First-principles data

Compound; Symmetry; Case; measured; Method; Result
ZrHf3O8; P2/m; -; -; DFT-PBE; "hole mass (harmonic mean over directions) 2.081 m_e; shear modulus (Hill average) 98.77 GPa; Young's modulus (Hill average) 255.1 GPa; Poisson's ratio (Hill average) 0.291; longitudinal speed of sound in a polycrystal 6.440 km/s"
H2Mg2SiO5; Imm2; -; -; MACE-MPA-0 (machine-learned potential); formation energy -2.4 eV per atom
anatase titanium(IV) oxide; -; -; electronic permittivity = 6.25 (anatase, single crystal, from square of refractive index), refractive index = 2.6 (anatase, at 589 nm, single listed index), size of the birefringence = 0.073 (anatase, at 589 nm, uniaxial negative); DFT-PBE; "lowest optical phonon at the zone centre (negative if imaginary) 118.3 cm⁻¹; mean electronic relative permittivity 6.716; long-wavelength refractive index (mean over directions) 2.591; birefringence (extraordinary less ordinary index) -0.107"
orthorhombic TaNb3Bi4; #25; -; -; DFT-PBE; "lattice constant a 3.843 Å; lattice constant b 3.852 Å; lattice constant c 12.53 Å; density 11.60 g/cm³; mean distance to the nearest neighbour 2.884 Å; shortest distance from Ta to its first shell of neighbours 2.883 Å"
V2Se8I; I422; +0.75% uniaxial strain along [110]; -; DFT-PBE; mean transverse strain -0.219 %
Zn4ZrGeSi2N8; P1; -; -; PET-OMat-S (machine-learned potential); volume 12 Å³ per atom
Suzuki-type Na6MnCl8; -; +3% uniaxial strain along [110]; unstrained Na6MnCl8 (Fm-3m): volume = 23.59 Å³/atom (diffraction); DFT-PBEsol; volume 23 Å³ per atom
Ni2InSb; Pmma; -; -; DFT (LDA); formation energy -0.1 eV per atom
trigonal W4SSe7; #156; +2.4% biaxial strain in the (0001) plane, other dimensions held; -; rev-vdW-DF2; "hole mass (harmonic mean over directions) 0.949 m_e; energy relative to the unstrained cell 16.06 meV/atom; mean in-plane stress, positive in tension 5.148 GPa"
rhombohedral LaWAs3; #167; -; -; PET-MAD-S 1.6 (machine-learned potential); volume 23 Å³ per atom
CuPt-ordered GaAlAs2; R3m; +3.6% uniaxial strain along [0001]; -; DFT-PBEsol; "lattice constant a 3.996 Å; lattice constant c 20.40 Å; density 4.354 g/cm³; mean distance to the nearest neighbour 2.470 Å; shortest distance from Ga to its first shell of neighbours 2.473 Å; longest distance from Ga to its first shell of neighbours 2.517 Å"
Fe2Co3Ni3; P4mm; -0.75% uniaxial strain along [110]; -; DFT-PBEsol; "lattice constant a 3.472 Å; lattice constant c 6.986 Å; density 9.163 g/cm³; mean distance to the nearest neighbour 2.444 Å; shortest distance from Fe to its first shell of neighbours 2.441 Å; longest distance from Fe to its first shell of neighbours 2.483 Å"